DFT (PBEsol) gives a zinc-blende gallium phosphide(110) slab (film 7.7 angstroms in thickness) an average nearest-neighbor distance of 2.330 Å, a slab thickness between the outermost nuclei of 6.212 Å and a minimum atomic pair distance r_min of 2.317 Å. rev-vdW-DF2 gives a nanosheet of MoSeTe in Pm (1-layer) (remark: doubtful) a CBM depth below vacuum of 4.97 eV. DFT (PBE) predicts that an anti-CdI2-type dititanium oxide(10-10) slab (film 5.2 angstroms in thickness) has an average nearest-neighbor distance of 2.026 Å, a slab thickness between the outermost nuclei of 3.732 Å and a minimum atomic pair distance r_min of 1.980 Å. revPBE predicts that a zinc-blende beryllium telluride(110) slab (film 9.9 angstroms in thickness) has a CBM depth below vacuum of 3.66 eV. r2SCAN meta-GGA gives the (010) surface plane of Au2S3 (gold(III) sulfide) in Fdd2 (film 10.6 angstroms in thickness) a CBM depth below vacuum of 4.91 eV. DFT (PBEsol) gives Sc substituting for Ta in TaMoCo6 in P4/mmm (1 in 4) a cell parameter a of 5.047 Å, a lattice constant c of 3.559 Å, an average distance from the impurity site to the 12 nearest atoms of 2.566 Å and a volume change per atom of 0.234 %. In experiments on CoTiO3 (R-3), the ordered moment is 3.08 μB (for Co, at 1.5 K, by neutron diffraction, on a powder). r2SCAN meta-GGA predicts that ilmenite-type cobalt titanate has a max. atomic spin moment m_s of 2.538 μB. HSE06 hybrid DFT predicts that a CdHgSTe(11-20) slab in R3m (film 4.4 angstroms in thickness) has a calculated band-gap energy of 2.39 eV. CHGNet 0.3.0 (machine-learned potential) predicts that AlGaP2 in P-4m2 has a maximum zone-centre phonon frequency ω_max of the modelled cell of 293.2 1/cm. GFN1-xTB (tight binding) predicts that phosphorus incorporated on the silicon sublattice in SiGe7 in P-43m (1 out of 4) has a calculated gap between the highest occupied and lowest unoccupied levels of 0.000 eV. DFT (PBEsol) predicts that NiCu3 in C2/m has a volume of 11.0 Å³/atom. DFT (PBE) gives Cs2TaCl6 in I4/mmm a calculated band-gap energy of 0.00 eV. DFT-LDA gives a neutral copper interstitial defect in GeSi3O8 in C2 (24-atom cell, μ_i = μ_i(pure element)) (remark: doubtful: it includes the strain energy of another functional's geometry) a defect formation enthalpy ΔH_f of 2.67 eV. DFT (PBEsol) predicts that MgCdZn2O4 in Amm2 has an electron effective mass m* of 0.18 m₀. SCAN predicts that a nanosheet of BiSbOS2 (remark: doubtful) has an ionisation energy of 5.08 eV. Measurements on HfTiO4 (orthorhombic alpha-PbO2 type, disordered, Pbcn) find a formation enthalpy of -2034 kJ/mol, or -3.513 eV/atom (powder, 298 K, oxide-melt solution calorimetry with tabulated oxide enthalpies). DFT (PBE) predicts that HfTiO4 in P21/c has a heat of formation of -3.28 eV/atom.